When ordered PtAl₀.₂₅Ga₀.₇₅Ge (space group No. 215) is calculated with r2SCAN (remark: without LO-TO splitting), the highest Γ-point phonon frequency is 274 cm⁻¹.
We ran PBEsol on Ga₃NPSb (space group No. 156) (shear strain of +1.5% between the [0001] and [112̄0] directions) (remark: without LO-TO splitting) and found that its highest Γ-point phonon frequency is 558 cm⁻¹.
We ran MEAM (force field) on L12 CrNi₃ (under uniaxial strain of +2% in the [001] direction) (remark: without LO-TO splitting) and found that its highest Γ-point phonon frequency is 276 cm⁻¹.
When ZnYScSSe₃ (space group No. 1) (keeping the ZnScInSSe₃ lattice) is calculated with PBEsol (remark: without LO-TO splitting), the highest Γ-point phonon frequency is 345 cm⁻¹.
We ran PET-OMat-S (machine-learned potential) on W₂RuNi (space group No. 25) (under uniaxial strain of +1% in the [001] direction) (remark: without LO-TO splitting) and found that its highest Γ-point phonon frequency is 223 cm⁻¹.
When Zr₂HgN (space group No. 63) (keeping the Zr₂ZnN lattice) is calculated with r2SCAN (remark: without LO-TO splitting), the highest Γ-point phonon frequency is 565 cm⁻¹.
When B₂NP (space group No. 115) is calculated with PET-OMat-S (machine-learned potential) (remark: without LO-TO splitting), the highest Γ-point phonon frequency is 907 cm⁻¹.
When Y₃LuCo₄ (space group No. 8) (under 5 GPa pressure) is calculated with PBEsol (remark: without LO-TO splitting), the highest Γ-point phonon frequency is 273 cm⁻¹.
When TiMnRhSi (space group No. 216) is calculated with MACE-MPA-0 (machine-learned potential) (remark: without LO-TO splitting), the highest Γ-point phonon frequency is 322 cm⁻¹.
We ran LDA on WNi₃Mg₂ (space group No. 123) (remark: without LO-TO splitting) and found that its highest Γ-point phonon frequency is 302 cm⁻¹.
We ran r2SCAN on double perovskite strontium aluminum tantalate (under uniaxial strain of -2.4% in the [001] direction) (remark: without LO-TO splitting) and found that its highest Γ-point phonon frequency is 891 cm⁻¹.
We ran PBEsol on RbNa₂CuO₂ (space group No. 107) (remark: without LO-TO splitting) and found that its highest Γ-point phonon frequency is 619 cm⁻¹.
When Hf2SnS4Se2 (space group P-3m1) (+1.8% shear strain between [0001] and [1-100]) is calculated with r2SCAN+D3(BJ) (remark: without LO-TO splitting), the highest Γ-point phonon frequency is 325 cm⁻¹.
We ran PET-OMat-S (machine-learned potential) on PbCdSn₂Te₄ (space group No. 10) (under uniaxial strain of -1.6% in the [001] direction) (remark: without LO-TO splitting) and found that its highest Γ-point phonon frequency is 110 cm⁻¹.
We ran PET-OMat-S (machine-learned potential) on Y₂Fe₂CSi₂ (space group No. 12) (under 4.5 GPa pressure) (remark: without LO-TO splitting) and found that its highest Γ-point phonon frequency is 879 cm⁻¹.
When Ca2Mg2Au4AlGa (space group C222) (-1.5% biaxial strain in the (010) plane) is calculated with r2SCAN (remark: without LO-TO splitting), the highest Γ-point phonon frequency is 331 cm⁻¹.
When BaPbF₆ (barium hexafluoroplumbate) (space group No. 166) is calculated with PBEsol (remark: without LO-TO splitting), the highest Γ-point phonon frequency is 512 cm⁻¹.
We ran PBEsol on MgZnCd₅Te₇ (space group No. 8) (under 3 GPa pressure) (remark: without LO-TO splitting) and found that its highest Γ-point phonon frequency is 280 cm⁻¹.
We ran PBEsol on CaMg3Se4 (space group Cm) (-1.2% uniaxial strain along [010]) (remark: without LO-TO splitting) and found that its highest Γ-point phonon frequency is 301 cm⁻¹.
When 3C-gallium phosphide is calculated with r2SCAN (remark: without LO-TO splitting), the highest Γ-point phonon frequency is 362 cm⁻¹. Experiment gives GaP (F-43m) a highest zone-centre phonon of 367 cm⁻¹ (zinc blende, Raman spectroscopy).
We ran r2SCAN on cooperite (platinum(II) sulfide) ((100)-plane biaxial strain: -1.5%) (remark: without LO-TO splitting) and found that its highest Γ-point phonon frequency is 492 cm⁻¹.
When Ti₂Ru₃Ni (space group No. 166) is calculated with PET-OMat-S (machine-learned potential) (remark: without LO-TO splitting), the highest Γ-point phonon frequency is 345 cm⁻¹.
We ran r2SCAN+D3(BJ) on ZrO₂ (zirconia) (space group No. 166) (remark: without LO-TO splitting) and found that its highest Γ-point phonon frequency is 573 cm⁻¹. Experimentally, ZrO2 (monoclinic, P21/c) has a highest zone-centre phonon of 753 cm⁻¹ (powder, Raman spectroscopy).
When ZrMoSe₂Te₂ (space group No. 187) is calculated with r2SCAN+rVV10 (remark: without LO-TO splitting), the highest Γ-point phonon frequency is 319 cm⁻¹.